First-principles data

compound  space group  system  functional  volume [Å3/atom]  measured
Mg3Y3Au2Cu  P-62m, no. 189  (11-20)-plane biaxial strain: +2.4%  DFT (r2SCAN)  23  -
CuPdSn2S6  Cm, no. 8  -  rev-vdW-DF2  23  -
In2Al3P5  R3m  +1% biaxial strain in the (0001) plane  GFN1-xTB (tight binding)  24  -
AuPd4  I4/mmm, no. 139  -  hybrid DFT (HSE06)  15  -
Y4CuZnGa2  R-3m, no. 166  -  DFT (PBEsol)  22  -
CsInBiH  P3m1, no. 156  -  DFT (LDA)  31  -
AgAu2Sn  Cmc2_1, no. 36  -  DFT (PBEsol)  19  -
Pb4HgS5  R-3m, no. 166  -  DFT (r2SCAN)  25  -
SnGeS3  P-31m, no. 162  -  rev-vdW-DF2  23  SnGeS3 (P21/c): volume = 24.47 Å³/atom (diffraction)
MoFe3B4  Pm, no. 6  -  DFT (PBEsol)  8  -
LaSeCl  Pnma  -  hybrid DFT (HSE06)  25  -
B6N3As2Sb  Cm, no. 8  -  PET-MAD-S 1.6 (machine-learned potential)  10  -
Sc2InGaN4  Ima2, no. 46  pressurized to 5 GPa  DFT (PBEsol)  13  -
Ir7Ni5  Pmm2  -  SevenNet-l3i5 (machine-learned potential)  13  -
Rb  Im-3m, no. 229  -  DFT (LDA)  77  volume = 88.56 Å³/atom (90 K, diffraction)
Fe2GaSi  P4/mmm, no. 123  -  MS-B86bl  11  -